According to PBEsol, In2Ga3N5 (I-4m2) has an elastic constant C$_{13}$ of 133.6 GPa, an elastic constant C$_{33}$ of 229.4 GPa, an elastic constant C$_{44}$ of 109.5 GPa, a ν (Hill average) of 0.294, a theoretical Vickers hardness (H$_v$, empirical model) of 11.82 GPa and an aggregate compressional wave velocity V$_P$ of 6.402 km/s.

According to rVV10, hexagonal MoTe$_2$ (+3% shear strain between [1-100] and [0001]) has a computed lowest direct band-gap energy E$_{dir}$ of 0.906 eV. When MoTe2 (P63/mmc) is measured, the smallest direct gap is 1.06 eV (roughly, as the A exciton's energy, at an unstated temperature, by spectroscopic ellipsometry, on exfoliated multilayer flakes).

At the PBEsol level, Ga$_2$Al$_3$P$_3$As$_2$ (Imm2) (at 2 GPa) shows a static dielectric constant κ of 12.

According to r2SCAN+SOC, WMoPt$_2$Al$_4$ (Pmmm) has an average DOS within approximately ±0.2 eV of the Fermi level of 0.593 states/eV per atom.

According to BLYP, zinc-blende AlP (F-43m) has a ΔE$_f$ of -0.9 eV per atom. In experiments on it, the formation enthalpy is -167 kJ/mol (zinc blende, 298 K).

According to HSE06, Mg$_2$TiSn (P4/mmm) has a ΔE$_f$ of -0.1 eV per atom.

According to r2SCAN+rVV10, MoAlOCl$_4$ (C2) (on the lattice of MoTlOCl4) has an average DOS within approximately ±0.2 eV of the Fermi level of 0.079 states/eV per atom, a spin polarization near the Fermi level of 100 % and a highest spin moment of any atom of 1.906 μB.

At the PBEsol level, Pd$_2$Ni$_2$GeSi (P4mm) shows an average DOS within approximately ±0.4 eV of the Fermi level of 0.208 states/eV per atom and a highest phonon frequency at q = 0 for the cell used in the calculation of 415.9 1/cm.

According to SCAN+rVV10, CsBrF$_2$ (Pnnm) (at 8 GPa) has a computed lowest direct band-gap energy E$_{dir}$ of 3.735 eV.

According to PBEsol, YSeF (P4/nmm) has a lowest Γ-point phonon frequency excluding acoustic modes (imaginary reported as negative) of 99.01 1/cm.

At the B3PW91 level, Zr$_2$Ir$_2$BiSb (P$\bar{4}$m2) shows a computed E$_{gap}$ of 2.0 eV.

According to PBEsol, Sc$_5$Al$_3$N$_8$ (Immm) has an atomic volume of 10 Å^3/atom.

According to TASK, Li$_2$AlO$_2$F (P$\bar{3}$m1) (remark: doubtful) has a directionally averaged hole effective mass (harmonic mean) of 1.216 mₑ.

At the r2SCAN level, Al$_2$O$_3$ (R$\bar{3}$) shows a bulk elastic modulus of 213 GPa. As measured, Al2O3 (phase not stated) has a bulk modulus of 254.4 GPa (298 K, crystalline).

According to HSE06, Pb$_5$SnSe$_6$ (P$\bar{3}$m1) has a unit-cell parameter a of 4.345 Å, a cell length c of 21.31 Å, a mass per unit volume of 7.763 g/cm^3 and a ⟨d$_{NN}$⟩ of 3.067 Å.

According to r2SCAN+rVV10, La$_2$Ru$_2$Zn (Immm) has an atomic volume of 21 Å^3/atom.

At the SCAN+rVV10 level, zinc blende InSb (F$\bar{4}$3m) shows an atomic volume of 34 Å^3/atom. As measured, it has a volume of 33.85 Å³/atom (diffraction).

At the r2SCAN level, ZnSnSb2 (I-42d) shows an atomic volume of 32 Å^3/atom.

According to r2SCAN, MoRu2Ni2 (I4mm) (+4.5% shear strain between [001] and [110]) has a ⟨d$_{NN}$⟩ of 2.528 Å, a shortest bond length from Ru to its first coordination sphere of 2.506 Å and a longest Ru–neighbour distance in the first coordination sphere of 2.813 Å.

According to PET-MAD-S 1.6 (machine-learned potential), ZrHf$_2$Ru$_3$ (P4/mmm) has an elastic constant C$_{44}$ of 55.39 GPa, a ν (Hill average) of 0.273, an aggregate compressional wave velocity V$_P$ of 4.439 km/s, a polycrystalline transverse sound velocity of 2.481 km/s and a Debye temperature from elastic wave velocities of 318.8 K.

According to r2SCAN50, SbInO$_3$ (R3c) (remark: doubtful) has an atomic volume of 15 Å^3/atom.

At the SCAN level, LiAgAl$_2$Se$_4$ (I$\bar{4}$2m) (+5.4% shear strain between [110] and [001]) shows a computed E$_{gap}$ of 2.0 eV.

At the PBEsol+U level, NiSnF$_6$ (R$\bar{3}$) (at 5 GPa) shows a total magnetic moment per atom of 0.2 μ_B/atom.

At the HSE06 level, Hg$_2$GeSiAs$_4$ (I$\bar{4}$2m) shows a computed E$_{gap}$ of 0.0 eV.